palladium monogermanide (P6₃/mmc)
functional: vdW-DF-C09
remark: doubtful: it relaxed to a cell whose proportions differ from the given one's by over 8%
volume: 16.9 Å³ per atom
experiment: PdGe (Pnma): volume 15.75 Å³/atom (diffraction)

Zn5Se4Te (I-4m2)
functional: DFT-PBE
calculated smallest direct gap: 1.066 eV

IPZn₂ (R3m)
functional: DFT-PBEsol
lowest optical phonon at the zone centre (negative if imaginary): 44.89 cm⁻¹

Pt₂S₂Se₄Ti, free-standing 2D crystal, -2% uniaxial strain along the shortest lattice vector
functional: DFT (r2SCAN)
mean electron effective mass: 0.81 electron masses

Ti3AlN (Pm-3m), -0.75% biaxial strain in the (001) plane
functional: DFT (r2SCAN)
volume: 14.0 Å³ per atom

Zr5AuSn3 (P63/mcm)
functional: r2SCAN+rVV10
density of states within about 0.4 eV of the Fermi level: 0.725 states/eV per atom

rocksalt strontium telluride (Fm3̄m), +1.6% biaxial strain parallel to (001), zero out-of-plane strain
functional: DFT-PBEsol
calculated band gap: 1.62 eV
experiment: unstrained SrTe (Fm-3m): smallest direct gap 3.6 eV (optical spectroscopy)

In₂N₃Y (C2/c), biaxially strained by -3% in the (001) plane
functional: DFT (r2SCAN)
volume: 12.8 Å³ per atom

Zr3Ge3N8 (R3), +2% biaxial strain in the (0001) plane
functional: DFT-PBEsol
remark: doubtful
hole mass (harmonic mean over directions): 2.011 m_e

B₂InN₇Sc₄ (Cm)
functional: DFT-PBE
mean electron effective mass: 0.66 electron masses

Li2Ga (P63/mmc)
functional: DFT (r2SCAN)
calculated band gap: 0.00 eV

tantalum ditelluride, free-standing 2D crystal
functional: WC
density of states within about 0.2 eV of the Fermi level: 0.971 states/eV per atom

AgCuLiS₂ (I4̄m2)
functional: DFT-PBEsol
calculated band gap: 0.00 eV

ordered W₀.₂₅Mo₀.₇₅S₁.₂₅Se₀.₇₅ (Cm), biaxially strained by +2.4% in the (100) plane
functional: MACE-MPA-0+D3(BJ) (machine-learned potential)
volume: 19.4 Å³ per atom

As₂CuNiSr (I4̄m2), -1.5% [100] uniaxial strain
functional: DFT (LDA)
remark: doubtful: it includes the strain energy of another functional's geometry
energy relative to the unstrained cell: -1.116 meV/atom

AgAlSSe (I2₁2₁2₁)
functional: DFT-PBE
volume: 23.3 Å³ per atom

ordered Hf₀.₂₅Zr₀.₇₅S₂ (P4̄m2)
functional: PW91
volume: 20.7 Å³ per atom

germanium nitride (I4̄3d), biaxially strained by -2.25% in the (110) plane
functional: DFT-PBE
calculated band gap: 1.81 eV

C₂N₃Nb₃Zr₂ (R3m)
functional: DFT (LDA)
density of states within about 0.2 eV of the Fermi level: 0.340 states/eV per atom

K₈O₃Se (Pm3̄m)
functional: DFT-PBEsol
remark: doubtful: it includes the strain energy of another functional's geometry
formation energy: -0.99 eV per atom

trigonal potassium hexafluorogermanate
functional: DFT-PBEsol
lowest optical phonon at the zone centre (negative if imaginary): 67.12 cm⁻¹

B2 AuMn (Pm3̄m)
functional: PET-OMat-S (machine-learned potential)
formation energy: -0.05 eV per atom

Pb2ZrTiO6 (Amm2)
functional: DFT-PBEsol
hole mass (harmonic mean over directions): 0.550 m_e

NbO₆PbSc₂ (R32)
functional: DFT-PBE
remark: doubtful: it includes the strain energy of another functional's geometry
formation energy: -2.45 eV per atom

H₄Na₂NiO₁₀Se₂ (P1̄)
functional: DFT-PBE
net magnetic moment: 0.11 μB per atom

omega-phase titanium
functional: DFT (r2SCAN)
lowest optical phonon at the zone centre (negative if imaginary): 154.4 cm⁻¹

ordered Rb₀.₅K₀.₅Cl (P4/mmm), uniaxially strained by +1.5% along [100], zero transverse strain
functional: DFT (r2SCAN)
calculated band gap: 5.56 eV

LiNa₅Se₆ (P6̄2m)
functional: optB86b-vdW
remark: doubtful: the k-mesh, or the interpolation on it, may be too coarse
density of states within about 0.4 eV of the Fermi level: 0.263 states/eV per atom

HfNiSi₄V (Cmcm)
functional: DFT-PBE
net magnetic moment: 0.07 μB per atom

Al₃FeNi₃Zn (P4mm)
functional: WC
calculated band gap: 0.00 eV

iron monoaluminide (Pm3̄m)
functional: LAK
density of states within about 0.2 eV of the Fermi level: 1.223 states/eV per atom
spin polarisation near the Fermi level: -82.78 %
largest spin moment on one atom: 2.688 μB
experiment: ordered moment 0 μB (for Fe)

Pb3SnTi2O9 (P4mm)
functional: HSEsol
calculated band gap: 2.81 eV